{"compound": "cubic LiBaF3", "space_group": "Pm-3m", "system": "start: r²SCAN", "expt.": "band gap = 9.8 eV", "method": "GW (G₀W₀@r²SCAN)", "theoretical VBM–CBM gap [eV]": 10.87}
{"compound": "monoclinic BeAl2SiP4", "space_group": "Pc", "system": "start: r²SCAN", "method": "GW (G₀W₀@r²SCAN)", "theoretical VBM–CBM gap [eV]": 2.41}
{"compound": "Sr2ThAs2Te", "space_group": "P-3m1", "method": "hybrid DFT (HSE06)", "theoretical VBM–CBM gap [eV]": 1.12}
{"compound": "rhombohedral BaTa2O3(AsO4)2", "space_group": "R-3m", "method": "hybrid DFT (HSE06)", "theoretical VBM–CBM gap [eV]": 4.42}
{"compound": "Ca2CuZn2Sb3", "space_group": "P63mc", "method": "hybrid DFT (HSE06)", "theoretical VBM–CBM gap [eV]": 0.09}
{"compound": "rhombohedral ScSiTe3", "space_group": "R-3", "method": "HSE06+D3", "theoretical VBM–CBM gap [eV]": 1.11}
{"compound": "trigonal Mg3Co2H12", "space_group": "P-3", "system": "spin polarization neglected", "method": "DFT (r2SCAN)", "theoretical VBM–CBM gap [eV]": 2.60}
{"compound": "rhombohedral Cs3CuC4", "space_group": "R-3m", "method": "DD-r²SCANH with spin-orbit coupling", "theoretical VBM–CBM gap [eV]": 5.22}
{"compound": "Cs2TeI4Br2", "space_group": "I4/mmm", "method": "hybrid DFT (HSE06)", "theoretical VBM–CBM gap [eV]": 1.85}
{"compound": "tetragonal Y4Cu3O4Se4", "space_group": "P-42m", "method": "DFT (PBE)", "theoretical VBM–CBM gap [eV]": 0.00}
{"compound": "monoclinic AgHgAsS3", "space_group": "Cc", "expt.": "optical gap = 1.9 eV (at an unstated temperature)", "method": "hybrid DFT (HSE06)", "theoretical VBM–CBM gap [eV]": 2.08}
{"compound": "trigonal Ce2Mg3Al7C8", "space_group": "P3m1", "method": "DFT (r2SCAN)", "theoretical VBM–CBM gap [eV]": 0.00}
{"compound": "Li7Ge2O6F3", "space_group": "P-31m", "method": "r²SCANh", "theoretical VBM–CBM gap [eV]": 6.93}
{"compound": "colquiriite-type LiSrCrF6", "method": "r²SCAN+U", "theoretical VBM–CBM gap [eV]": 4.25}
{"compound": "vacancy-ordered double perovskite Cs2ZrCl6", "expt.": "Cs2ZrCl6 (Fm-3m): optical gap = 4.77 eV (nanostructure, UV-visible absorption onset)", "method": "hybrid DFT (HSE06)", "theoretical VBM–CBM gap [eV]": 5.00}
{"compound": "orthorhombic ZrNiGe", "space_group": "Pnma", "method": "DFT (r2SCAN)", "theoretical VBM–CBM gap [eV]": 0.00}
{"compound": "triclinic FeVMoO7", "space_group": "P-1", "method": "DFT (PBE)", "theoretical VBM–CBM gap [eV]": 1.07}
{"compound": "orthorhombic InAlP2", "space_group": "Pmn21", "expt.": "Al0.5In0.5P (alloy, F-43m): smallest direct gap = 2.61 eV (film, 6e+17 carriers per cm³, p-type cladding layer in laser structure, photoreflectance)", "method": "r²SCANh", "theoretical VBM–CBM gap [eV]": 2.35}
{"compound": "orthorhombic Cu(OH)F", "space_group": "P212121", "method": "hybrid DFT (HSE06)", "theoretical VBM–CBM gap [eV]": 4.23}
{"compound": "PtSnTe", "space_group": "Pca21", "method": "hybrid DFT (HSE06)", "theoretical VBM–CBM gap [eV]": 0.17}
{"compound": "trigonal Ge5As2Te8", "space_group": "P-3m1", "method": "hybrid DFT (HSE06)", "theoretical VBM–CBM gap [eV]": 0.24}
{"compound": "rhombohedral Be5B12", "space_group": "R3m", "method": "r²SCANh", "theoretical VBM–CBM gap [eV]": 0.14}
{"compound": "FeNbV2O8", "space_group": "Imm2", "method": "r²SCAN+U", "theoretical VBM–CBM gap [eV]": 1.29}
{"compound": "rhombohedral NaIrTe2", "space_group": "R-3m", "method": "hybrid DFT (HSE06)", "theoretical VBM–CBM gap [eV]": 1.27}
{"compound": "orthorhombic Ba3PBr3", "space_group": "Cmmm", "method": "DFT (r2SCAN)", "theoretical VBM–CBM gap [eV]": 1.40}
{"compound": "tetragonal Li4BaTe3", "space_group": "P4/mmm", "method": "HSEsol", "theoretical VBM–CBM gap [eV]": 2.04}
{"compound": "rhombohedral K9Y4Sb7", "space_group": "R3m", "method": "hybrid DFT (HSE06)", "theoretical VBM–CBM gap [eV]": 1.08}
{"compound": "NaLi2AgSe2", "space_group": "Ibam", "method": "hybrid DFT (HSE06)", "theoretical VBM–CBM gap [eV]": 3.11}
{"compound": "rhombohedral KAgF3", "space_group": "R-3c", "method": "DFT (r2SCAN)", "theoretical VBM–CBM gap [eV]": 0.00}
{"compound": "tetragonal Rb2LiAgTe2", "space_group": "P-4m2", "method": "DFT (PBE)", "theoretical VBM–CBM gap [eV]": 1.21}
{"compound": "tetragonal RbCu4TeS2", "space_group": "P4/mmm", "method": "DFT (r2SCAN)", "theoretical VBM–CBM gap [eV]": 0.00}
{"compound": "orthorhombic V2O3F", "space_group": "Amm2", "method": "r²SCANh", "theoretical VBM–CBM gap [eV]": 0.28}